At the DFT (PBEsol) level, cubic perovskite CsHgF3 shows a bulk modulus B0 of 59 GPa. As measured, PdTe2 (Cd(OH)2 (C6) type, P-3m1) at ambient pressure has a density of 8.3 g/cm³ (single crystal, X-ray density). As measured, PdTe2 (CdI2 type, P-3m1) at ambient pressure has a = 4.036, c = 5.13 Å (polycrystal). At the DFT (PBEsol) level, PdTe2 (P-3m1) (3 GPa) shows a unit cell dimension a of 4.004 Å, a cell parameter along the c axis of 4.964 Å, a density ρ of 8.713 g/cc, an average nearest-neighbour interatomic distance of 2.679 Å, a distance from palladium to the closest atom in its first coordination shell of 2.679 Å and a first-shell Pd bond distance (max.) of 2.679 Å. At the DFT (PBEsol) level, ordered Sn0.25Si0.75 (P3m1) ((0001) plane strained biaxially by -2%) shows a Debye temperature ΘD from the average sound velocity of 376.5 K. At the DFT (PBE) level, WIr2Ag (P4/mmm) shows a volume of 15.7 A^3/atom. According to AM05, ZnCu2Ge (Fm-3m) has a density of electronic states g(E) within roughly 0.2 eV on either side of the Fermi level of 0.307 states/eV per atom and a ⟨vF⟩ of 8.654 10⁵ m/s. At the DFT (PBE) level, cubic ZnIn2S4 shows a directional harmonic mean hole mass ⟨1/mh*⟩⁻¹ of 0.996 m0. Experiment gives unstrained Sc (P63/mmc) a highest zone-centre phonon of 230.5 cm⁻¹ (inelastic neutron scattering). According to PET-OMAD-S (machine-learned potential), α-Sc ([0001] axis strained uniaxially by -4.5%) (remark: without LO-TO splitting) has a highest phonon wavenumber at q = 0 (without LO–TO splitting) of 223 cm^-1. At the optB88-vdW level, WSi (Pm-3m) shows a volume of 14.4 A^3/atom.